Calculated properties

Crystal	Space group	Case	Functional	Remark	Result	expt.
pyrochlore Lu2Ti2O7	Fd-3m	-	r²SCAN	-	formation energy from the elements -3.6 eV atom⁻¹	-
rhombohedral In₃S	R3̄m	(101̄1)-oriented surface	r2SCAN+rVV10	-	surface energy per unit area 0.5 J/m^2	-
rhombohedral Li₄Mn₃O₈	R3̄m	-	r2SCAN+U	-	formation energy from the elements -2.1 eV atom⁻¹	-
tetragonal gadolinium molybdate	-	-	r2SCAN, for one domain at 0 K	-	magnitude of the longitudinal piezoelectric coefficient d33 along c 0.0 pC/N	-
rhombohedral ZnGa₄As₄S	R3m	-	HSE	-	HSE06 hole complexity factor 1.6; HSE06 hole effective mass along the lightest direction 0.23 m₀; largest principal hole effective mass (HSE06) 15.48 m₀; HSE06 minimum direct VB1–VB2 splitting near the VBM 0.17 eV; assured hole Fermi surface complexity factor (HSE06) 1.6; assured hole DOS mass mdh calculated with the HSE06 hybrid functional 0.46 m₀	-
trigonal K₃V₃O₈	P3̄m1	-	r²SCAN	-	calculated band gap 0.8 eV	-
tetragonal MgRuSn₄	I4/mcm	-	Meep, on r2SCAN	-	dense-line contrast of the mask 91.4 %; mask ΔBF between two pitches 15.1 nm	-
trigonal KAlTiO₄	P31c	(101̄0)-oriented surface	r²SCAN	may be polar	surface energy per unit area 1.5 J/m^2	-
Rb2SiS3	C2/m	-	AMSET without the carriers' screening of phonons (r2SCAN's bands fitted to HSE06's, with spin-orbit coupling)	-	relative contribution of polar optical phonons to hole scattering in the pure crystal at 600 K 97 %; AMSET p-type PF_best/PF_worst at 600 K and the optimal doping for the best axis 3.4; (S²σ)_max for hole doping along the highest-PF axis (AMSET, T = 600 K) 0.5 μW/(cm K²); hole conductivity σp from AMSET (10¹⁹ holes/cm³, 600 K) 0.00 S/cm; μh (p = 10¹⁹ cm⁻³, 600 K, AMSET) 0.0 cm² V⁻¹ s⁻¹	-
cubic CaSc₃AsSe₃	Pm3̄m	-	r²SCAN	-	transparency bandwidth above the lowest plasmon energy 0.00 eV; spectral width of the hyperbolic region 0.00 eV; CIELAB chroma 12; color coordinate L* 50.8; a* (+ red, − green) -5; b* value -11	-
monoclinic Ca₂PtAg	P2₁/m	(101̄)-oriented surface	r²SCAN	-	E_vac − EF 3.4 eV	-
tetragonal Cu₂BeGeSe₄	I4̄	bands: hse06, direction: fastest, kelvin: 300, field: 100, length: 50	ensemble Monte Carlo (on r2SCAN's valleys corrected by HSE06)	-	peak electron drift velocity 0.80 10⁷ cm/s; E-field to attain 90% of max. electron velocity 31 kV/cm; drop in electron drift velocity from its peak to its value at twice the peak field 10 %; electron vd (100 kV/cm) 0.75 10⁷ cm/s; electron ⟨E⟩ at 100 kV/cm 0.200 eV; transient electron drift velocity averaged over the initial 50 nm at 100 kV/cm 0.951 10⁷ cm/s	-
Sm2O2S	P-3m1	-	r²SCAN	-	average volume per atom 18 Å^3/atom	volume 17.64 Å³/atom (diffraction)
BaTeO3	P21/m	-	G0W0 from r2SCAN	-	offset of the lowest direct bandgap above the fundamental bandgap in one-shot GW before excitonic corrections 0.00 eV	-
orthorhombic PtInGe	Cmce	-	r²SCAN	-	compression modulus 127 GPa	-
monoclinic Zn₃Ta₂O₈	C2/c	-	r2SCAN0	-	calculated band gap 6.6 eV	band gap 4.5 eV (powder, UV-Vis diffuse reflectance)
orthorhombic Sr₂Au₂Sn	Immm	-	r²SCAN	-	total magnetic moment per atom 0.0 Bohr magnetons per atom	-
zircon-type lutetium arsenate	-	-	strained cells' stresses (r2SCAN)	-	input longitudinal modulus for the AMSET calculation 242 GPa	-
cubic NiAl₂	Fm3̄m	(111)-oriented surface, spin-restricted	r²SCAN	-	E_vac − EF 4.2 eV	-
Ta4C3	R3m	-	r²SCAN	-	G 174 GPa; modulus of elasticity 436 GPa	-
orthorhombic Zr₃AlO	Cmcm	(130)-oriented surface	r²SCAN	-	E_vac − EF 3.8 eV	-
AgScS2	R3m	-	r²SCAN	-	total magnetic moment per atom 0.0 Bohr magnetons per atom	-
triclinic BaY₂(SeO₃)₄	P1̄	-	r2SCANh	-	optical dielectric constant 2.95; lowest optical phonon frequency at Γ 29 cm⁻¹; highest zone-centre phonon wavenumber with the longitudinal-optical (LO) correction 903 cm⁻¹	-
orthorhombic Ba₅Nb₂O₁₀	Cmc2₁	-	r2SCANh, of the electrons alone, at long wavelengths	-	birefringence δ 0.056; optical refractive index 1.974	-